Compound; Symmetry; Case; Functional; Remark; Result; experiment
hexagonal Cs; P63/mmc; -; GGA-PBE; -; "density of states within about 0.2 eV of the Fermi level 1.251 states/eV per atom; mean Fermi velocity 4.950 10⁵ m/s"; -
trigonal WSSe; P-3m1; 2D form, thickness 1 layer; HSE06@PBE; doubtful; electron affinity 2.90 eV; -
TlBi2; P6/mmm; Cd substituting for Tl, 1 in 12; SevenNet-l3i5 (machine-learned potential); -; substitution energy 0.14 eV; -
cubic YScF6; Fm-3m; Zr incorporated on the Y sublattice (Zr_{Y}), on 1 of 4 sublattice sites; GGA-PBE; doubtful: it includes the strain energy of another functional's geometry; substitution energy 3.21 eV; -
monoclinic CuCrO2; C2/m; neutral Cr antisite on the Cu site (Cr_{Cu}), cell size N_atoms = 32; HSE; -; "computed widest gap near the Fermi level 1.736 eV; computed gap between filled and empty levels 1.736 eV; net spin moment of the cell 5 μB; largest spin moment on one atom 4.059 μB"; undoped CuCrO2 (R-3m): band gap = 3.2 eV
InGaZnO4; R3m; (11-20) surface, 6.7 Å film; GGA-PBE; -; electron affinity 4.78 eV; -
trigonal AlIn2Ga3As6; P31m; (10-10) surface, 12.3 Å thick film; HSE06@PBE; -; computed band gap 1.64 eV; -
hawleyite (CdS); -; (110) surface, 6.2 Å thick film; HSE06@PBE; -; computed smallest direct gap 2.670 eV; bulk CdS (sphalerite, F-43m): band gap = 2.4 eV
hexagonal MoC; P63/mmc; Sb incorporated on the Mo sublattice (Sb_{Mo}), on 1 of 18 sublattice sites; GGA-PBE; -; density of states within about 0.4 eV of the Fermi level 0.338 states/eV per atom; -
cubic ScIn3N4; P-43m; -; GGA-PBEsol; doubtful: it includes the strain energy of another functional's geometry; energy of mixing from ScN and InN in the F-43m structure 9.169 meV/atom; -
tetragonal Ti2NiPtSi2; P-4m2; -; PET-OMat-S (machine-learned potential); -; volume 15.8 Å³/atom; -
MgZn3O4; Pm-3m; neutral Zn vacancy, 32-atom cell, from the pure elements; GGA-PBE; doubtful: it includes the strain energy of another functional's geometry; formation energy 4.17 eV; -
tetragonal Zr2N; P42/mnm; neutral N vacancy defect (Vac_{N}), supercell of 24 atoms, under nitrogen-rich conditions; MACE-MPA-0 (machine-learned potential); -; formation energy 3.96 eV; -
rhombohedral Al2Se3; R3; neutral Se vacancy defect (Vac_{Se}) (site 3 of 4), cell size N_atoms = 40; r²SCAN; -; computed gap between filled and empty levels 1.031 eV; -
rhombohedral YAgF4; R-3m; Pb incorporated on the Y sublattice (Pb_{Y}), on 1 of 4 sublattice sites; GGA-PBE; -; "net spin moment of the cell 1 μB; largest spin moment on one atom 0.184 μB"; -
cubic Ba2TiSnO6; Fm-3m; -; MS2; -; formation energy -2.91 eV/atom; -
C40 TaSi2; P6422; (0001) surface, 6.6 Å thick film; GGA-PBE; -; work function 4.23 eV; TaSi2 (P6222): work function = 4.71 eV (298 K)
tetragonal SnF2; P41212; (001) surface, 8.5 Å thick film; HSE06@PBE; -; computed smallest direct gap 5.399 eV; -
monoclinic SnPtSe4; P2/m; -; GGA-PBEsol; -; density of states within about 0.4 eV of the Fermi level 0.147 states/eV per atom; -
stishovite (SiO2); P42/mnm; -; GGA-PBE; -; "computed widest gap near the Fermi level 4.867 eV; computed gap between filled and empty levels 4.867 eV"; optical gap = 8.75 eV (single crystal, 290 K, optical absorption threshold)
CsRbGeF6; F-43m; (110) surface, 6.4 Å film; DFT-LDA; -; ionization potential 8.29 eV; -
rock-salt PbTe; Fm-3m; neutral Pb vacancy defect (Vac_{Pb}), cell size N_atoms = 32; MS2; doubtful: the moment doesn't fit the electron count, so bands are partly filled on this k-mesh; "net spin moment of the cell 1.111 μB; largest spin moment on one atom 0.054 μB"; -
orthorhombic MgSiP2; Pna21; (010) surface, 8.1 Å thick film; r2SCAN+rVV10; doubtful: it includes the strain energy of another functional's geometry; surface energy 0.88 J/m2; -
orthorhombic TaNbW2S8; Pmm2; -; r2SCAN+D3(BJ); -; "density 6.659 g/cm³; mean distance to the nearest neighbour 2.431 Å; lattice constant a 3.242 Å; lattice constant b 12.27 Å; lattice constant c 5.632 Å; mean distance from S to its 3 nearest neighbours 2.436 Å"; -